Simulation summary

Compound	Space group	Case	Theory	Remark	Result	measured
tetragonal Rh-Ni compound RhNi4	#139	(1 1 0) surface plane, 5.4 Å film	r²SCAN	-	electronic density of states near the Fermi level (within about 0.2 eV) 1.400 states/eV per atom; spin polarization P close to the Fermi level -68.51 %; largest single-site spin moment (m_max) 0.951 μ_B	-
tetragonal La-Y-Al compound LaY4Al5	#123	-	HSE06	-	electronic density of states near the Fermi level (within about 0.4 eV) 0.338 states/eV per atom	-
orthorhombic lanthanum antimonide (La2Sb)	#62	(0 0 1) surface plane, 15.7 Å film	r²SCAN	-	calculated band gap 0.0 eV	bulk La2Sb (I4/mmm): band gap 0 eV (a metal, no gap)
hexagonal V4GeSiN2	#187	point defect He_i⁰, 32-atom cell	r²SCAN+SOC	-	electronic density of states near the Fermi level (within about 0.4 eV) 0.685 states/eV per atom	-
cubic Zr-Pd-In compound ZrPd2In	#225	(1 1 0) surface plane, 9.2 Å film	PBEsol	-	specific surface energy 1.5 J/m2	-
Li2TiF6	P-31m	neutral Li vacancy, 27-atom cell, from the pure elements	HSE06	doubtful: it includes the strain energy of another functional's geometry	formation enthalpy 8.4 eV	-
MgScHfFe	P4mm	-	r²SCAN+rVV10	-	atomic volume 19 A^3/atom	-
BaPtAuBiSb	P21/m	(100) surface, 9.8 Å film	r²SCAN+SOC	doubtful: it includes the strain energy of another functional's geometry	specific surface energy 0.6 J/m2	-
Heusler MnCo2Si	-	point defect Au_Si, 25% Au	PBEsol+DMFT	-	largest screened d-shell local moment in the paramagnetic phase 3.428 μ_B; largest instantaneous d-shell moment m_inst 3.604 μ_B	-
tetragonal yttrium scandium niobium oxide (YScNb2O8)	#82	-	SevenNet-l3i5 (machine-learned potential)	-	atomic volume 12 A^3/atom	-
orthorhombic In3Al2P3As2	#44	point defect In_As⁰ (next to 4 In), 30-atom cell, from the pure elements	PET-OMAD-S (machine-learned potential)	-	formation enthalpy 2.1 eV	-
triclinic TiMo3S6Te2	#1	point defect Va_Mo⁰ (site 3 of 3), 24-atom cell, from the pure elements	r²SCAN	doubtful: it includes the strain energy of another functional's geometry	formation enthalpy 6.2 eV	-
tetragonal Pt-Zn-In compound Pt9Zn2In	#123	point defect Va_Pt⁰ (site 1 of 4), 24-atom cell	PBEsol	-	electronic density of states near the Fermi level (within about 0.4 eV) 0.778 states/eV per atom	-
RaAs3	C2/m	Cs substituting for Ra, 1 in 8	MS0	-	electronic density of states near the Fermi level (within about 0.4 eV) 0.121 states/eV per atom	-
BiVO4	Pbcn	(010) surface, 5.9 Å film	PBEsol	-	electron affinity (EA) 4.7 eV	-
trigonal Sr-Rh-Ga compound Sr6RhGa2	#157	point defect Pb_Ga, 1 in 6	r²SCAN	-	unit cell dimension a 8.958 angstrom; c-axis lattice parameter 4.466 angstrom; avg. dopant–NN distance (9 neighbors) 3.520 angstrom; lattice volume change on a per-atom basis 0.983 %	-
trigonal magnesium beryllium phosphide (MgBe2P2)	#164	point defect Va_Be⁰, 45-atom cell	HSE06	-	calculated widest band gap in the vicinity of the Fermi level 1.112 eV; calculated ε(lowest unoccupied) − ε(highest occupied) 0.000 eV	-
rhombohedral Nb-Cr-Fe compound Nb2Cr3Fe	#166	-	SOGGA	-	electronic density of states near the Fermi level (within about 0.4 eV) 1.220 states/eV per atom; spin polarization P close to the Fermi level 10.23 %; largest single-site spin moment (m_max) 1.427 μ_B	-
ZrNiGe	P63mc	(10-10) surface, 3.5 Å film	HSE06	-	E_vac − E_F 4.5 eV	-
rhombohedral ordered In0.25Al0.75N	#160	-	LDA	-	calculated widest band gap in the vicinity of the Fermi level 1.324 eV; calculated ε(lowest unoccupied) − ε(highest occupied) 1.324 eV	-
rhombohedral indium(III) telluride	#167	-	r²SCAN	doubtful	electronic density of states near the Fermi level (within about 0.4 eV) 0.283 states/eV per atom	-
monoclinic zirconium nickel telluride (ZrNi2Te3)	#11	-	BEEF-vdW	-	electronic density of states near the Fermi level (within about 0.4 eV) 0.889 states/eV per atom	-
monoclinic Cs2NH5	#8	-	r²SCAN	-	calculated minimum vertical band gap 3.419 eV	-
cubic Rh-Pt-Cu-Al compound RhPtCuAl	#216	point defect Ni_Cu, 1 in 8	r²SCAN	-	electronic density of states near the Fermi level (within about 0.4 eV) 0.423 states/eV per atom; spin polarization P close to the Fermi level -20.05 %; largest single-site spin moment (m_max) 1.006 μ_B	-
trigonal AlGeP	#156	-	PBEsol	-	heat of formation -0.3 eV atom⁻¹	-
Rb2NiBr4Cl2	I4/mmm	Pt substituting for Ni, 1 in 4	ωB97X	-	calculated widest band gap in the vicinity of the Fermi level 5.154 eV; calculated ε(lowest unoccupied) − ε(highest occupied) 5.154 eV	-
monoclinic TaPtS2Se2	#8	two-dimensional (2D) nanosheet, 2 layers	r²SCAN	doubtful	E_vac − E_F 4.8 eV	-
orthorhombic silica	#72	point defect Ga_Si (site 1 of 2), 1 in 18	HSE06	-	calculated widest band gap in the vicinity of the Fermi level 6.554 eV; calculated ε(lowest unoccupied) − ε(highest occupied) 0.382 eV; total magnetic moment per cell 1 μ_B; largest single-site spin moment (m_max) 0.179 μ_B	undoped SiO2 (phase not stated): band gap 9.0 eV (indirect)
hexagonal strontium palladium copper boride (SrPd3CuB)	#191	point defect Va_Cu⁰, 36-atom cell, from the pure elements	BEEF-vdW	doubtful: it includes the strain energy of another functional's geometry	formation enthalpy 0.7 eV	-
monoclinic gold tin antimonide (Au3Sn2Sb2)	#12	point defect Pd_Au (7-fold site), 1 in 12	PBEsol	-	electronic density of states near the Fermi level (within about 0.4 eV) 0.419 states/eV per atom	-
monoclinic H2MnPCO6	#12	point defect As_P, 1 in 4	r²SCAN	-	total magnetic moment per cell 20 μ_B; largest single-site spin moment (m_max) 4.423 μ_B	-
tetragonal Hf-V-Pt compound Hf2VPt	#123	(1 1 0) surface plane, 9.2 Å film	optB86b-vdW	doubtful: it includes the strain energy of another functional's geometry	specific surface energy 2.2 J/m2	-